We ran DFT (PBE) on L12 Ni3Fe in Pm-3m and found that its lowest optical phonon at the zone centre (negative if imaginary) is 197.7 cm⁻¹. We ran DFT (PBEsol) on SrCuSb in P6$_3$/mmc and found that its lowest optical phonon at the zone centre (negative if imaginary) is 66.08 cm⁻¹. We ran CHGNet 0.3.0+D3(BJ) (machine-learned potential) on CrF2 in P21/c (-1.2% biaxial strain in the (100) plane) and found that its lowest optical phonon at the zone centre (negative if imaginary) is 98.69 cm⁻¹. We ran PW91 on K$_2$NiO$_2$ in I4/mmm ((001)-plane biaxial strain: -2.4%) and found that its lowest optical phonon at the zone centre (negative if imaginary) is 96.74 cm⁻¹. When MoSn2 in P6222 (-1.6% biaxial strain in the (0001) plane) is calculated with DFT (PBEsol), the lowest optical phonon at the zone centre (negative if imaginary) is 87.47 cm⁻¹. We ran DFT (PBE) on beta-Sn in I4$_1$/amd (uniaxial strain ∥ [110]: -1.6%) and found that its lowest optical phonon at the zone centre (negative if imaginary) is 44.16 cm⁻¹. We ran DFT (PBE) on a two-dimensional (2D) nanosheet of InS (uniaxial strain of -0.75% in the sheet plane, transverse to the shortest primitive vector) and found that its lowest optical phonon at the zone centre (negative if imaginary) is 43.77 cm⁻¹. When theta-TaN in P-6m2 ((0001)-plane biaxial strain: +0.5%) is calculated with DFT (PBE), the lowest optical phonon at the zone centre (negative if imaginary) is 503.6 cm⁻¹. We ran DFT (PBE) on Cd$_3$ZnTe$_4$ in P-43m and found that its lowest optical phonon at the zone centre (negative if imaginary) is 31.63 cm⁻¹ and its birefringence (extraordinary less ordinary index) is 0.000. When GeSi$_2$ in P-3m1 ((0001)-plane biaxial strain: +1%) is calculated with GFN1-xTB (tight binding), the lowest optical phonon at the zone centre (negative if imaginary) is 61.42 cm⁻¹. We ran DFT (PBE) on FeNi in P4/mmm (in the unit cell of FePd) and found that its lowest optical phonon at the zone centre (negative if imaginary) is 134.1 cm⁻¹. When AuCuCl$_2$ in P3m1 is calculated with WC, the lowest optical phonon at the zone centre (negative if imaginary) is -36.87 cm⁻¹. When As$_4$Ga$_3$AlN$_8$ in P-4 is calculated with PET-MAD-S 1.6 (machine-learned potential), the lowest optical phonon at the zone centre (negative if imaginary) is -240.8 cm⁻¹. We ran DFT (PBEsol) on LuScZr$_2$O$_7$ in Imma and found that its lowest optical phonon at the zone centre (negative if imaginary) is -166.5 cm⁻¹. When TeS2 in P43212 is calculated with PET-MAD-S 1.6 (machine-learned potential), the lowest optical phonon at the zone centre (negative if imaginary) is 21.76 cm⁻¹. When cubic NbC ((001)-plane biaxial strain: +2.4%) is calculated with PET-MAD-S 1.6 (machine-learned potential), the lowest optical phonon at the zone centre (negative if imaginary) is 375.3 cm⁻¹. We ran DFT (PBEsol) on ZrAl$_2$ in Fd-3m and found that its lowest optical phonon at the zone centre (negative if imaginary) is 160.4 cm⁻¹. We ran PET-MAD-S 1.6 (machine-learned potential) on wurtzite InP in P63mc (at 0.5 GPa) and found that its lowest optical phonon at the zone centre (negative if imaginary) is 53.14 cm⁻¹. We ran PET-MAD-S 1.6 (machine-learned potential) on Na$_5$LiSe$_6$ in P-62m and found that its lowest optical phonon at the zone centre (negative if imaginary) is -43.22 cm⁻¹. We ran DFT (PBE) on GaN ((0001) in-plane biaxial strain of +4.5%, no out-of-plane cell relaxation) and found that its lowest optical phonon at the zone centre (negative if imaginary) is 136.9 cm⁻¹. When HP3-SiS$_2$ (uniaxial strain ∥ [100]: -3%) is calculated with r2SCAN meta-GGA, the lowest optical phonon at the zone centre (negative if imaginary) is 125.1 cm⁻¹. We ran PBE+D3(BJ) on K$_3$Cl$_2$Br in I4/mmm and found that its lowest optical phonon at the zone centre (negative if imaginary) is 39.63 cm⁻¹. When Sr4AlSbO8 in C2/m is calculated with DFT (PBE), the lowest optical phonon at the zone centre (negative if imaginary) is 95.64 cm⁻¹. We ran MACE-MPA-0 (machine-learned potential) on ScPb$_2$TaO$_6$ in Amm2 and found that its lowest optical phonon at the zone centre (negative if imaginary) is 38.96 cm⁻¹. We ran DFT (PBEsol) on CdZnS$_2$ in P3m1 ((0001) in-plane biaxial strain of +2%, no out-of-plane cell relaxation) and found that its lowest optical phonon at the zone centre (negative if imaginary) is 54.99 cm⁻¹. We ran DFT (PBEsol) on PbFCl-type SrFCl ((001)-plane biaxial strain: +2.4%) and found that its lowest optical phonon at the zone centre (negative if imaginary) is 103.9 cm⁻¹, its mean electronic relative permittivity is 2.963, its long-wavelength refractive index (mean over directions) is 1.721 and its birefringence (extraordinary less ordinary index) is -0.013. As measured, unstrained SrFCl (tetragonal, P4/nmm) has a refractive index of 1.627 (at 589 nm, along c). As measured, unstrained SrFCl (P4/nmm) has an electronic permittivity of 2.71 (in the basal plane). When Ta$_3$Ga in Cmmm is calculated with PET-OMat-S (machine-learned potential), the lowest optical phonon at the zone centre (negative if imaginary) is 44.41 cm⁻¹. We ran PBE+D3(BJ) on NbMoS4 in P-6m2 and found that its lowest optical phonon at the zone centre (negative if imaginary) is 29.74 cm⁻¹. We ran MACE-MPA-0 (machine-learned potential) on CuAu-I-type Ga$_2$SbAs and found that its lowest optical phonon at the zone centre (negative if imaginary) is 64.29 cm⁻¹. When pyrargyrite (Ag$_3$SbS$_3$) in R3c (pressure: 2 GPa) is calculated with DFT (PBE), the lowest optical phonon at the zone centre (negative if imaginary) is 18.56 cm⁻¹. We ran MACE-MPA-0 (machine-learned potential) on Al2Zr2O7 in C2/m and found that its lowest optical phonon at the zone centre (negative if imaginary) is 27.43 cm⁻¹. We ran EAM (force field) on Al2Cu in P-3m1 (+1% uniaxial strain along [1-100]) (remark: doubtful: it relaxed to a cell whose proportions differ from the given one's by over 8%) and found that its lowest optical phonon at the zone centre (negative if imaginary) is 138.7 cm⁻¹.